| crystal | symmetry | case | functional | remark | net magnetization [μB/atom] | experimental value |
|---|---|---|---|---|---|---|
| Mn₂CoGa | #216 | - | DFT-HSE06 | - | 2.51 | net moment = 0.512 μB/atom (at 2 K, by magnetometry, on a single crystal) |
| YCrF6 | Fm-3m | - | DFT-r2SCAN | - | 0.38 | - |
| VHfS₃Se | #156 | - | r2SCAN+rVV10 | - | 0.17 | - |
| Nb2Mn3Sn | R-3m | - | BLYP | - | 0.58 | - |
| rock-salt nickel monoxide | - | - | TASK | not the ground state | 1.00 | - |
| Ca2CoO3 | Immm | - | r2SCAN+rVV10 | - | 0.17 | - |
| Gd₂Ni₂GeSi | #187 | - | DFT-r2SCAN | - | 2.42 | - |
| WMoCo2 | Cmmm | on the lattice of TaMoCo2 | DFT-HSE06 | - | 0.97 | - |
| V₄FeNi | #123 | - | DFT (LDA) | - | 0.00 | - |
| MnCo₅Pd₂ | #139 | - | DFT-r2SCAN | - | 1.76 | - |
| TiAuZn | P4mm | - | DFT-PBEsol | doubtful: two programs disagree under PBEsol | 0.07 | - |
| In2TiAlSb2P2 | P1 | - | DFT-r2SCAN | - | 0.12 | - |
| LaTi₂GaC | #123 | - | DFT (LDA) | - | 0.04 | - |
| RbCrSe2 | R3m | - | DFT-PBEsol | - | 0.75 | - |
| CsScMnCl₆ | #149 | - | DFT-HSE06 | - | 0.56 | - |
| Eu₂Au₄ZnGaIn₂ | #21 | - | DFT-HSE06 | - | 1.43 | - |
| IrNi₇ | #225 | - | AM05 | - | 0.49 | - |
| Ba₂MnTeO₆ | #225 | under biaxial strain of -1.5% in the (001) plane | DFT-r2SCAN | not the ground state | 0.50 | - |
| CuAu-I-type MnPd | - | +3% strain applied along the [001] axis | DFT-r2SCAN | - | 0.00 | - |
| Li₃CrMo₂O₆ | #12 | - | DFT-PBEsol | not the ground state | 0.14 | - |
| VIr₂Ga | #225 | - | DFT-r2SCAN | - | 0.50 | - |
| CoNi₃In₄ | #229 | - | PBEsol+SOC | - | 0.14 | - |
| Co3Al2Si | P4/mmm | - | BEEF-vdW | - | 0.21 | - |
| MoPt₃ | #221 | in the CrPt₃ lattice | r2SCAN+SOC | - | 0.50 | - |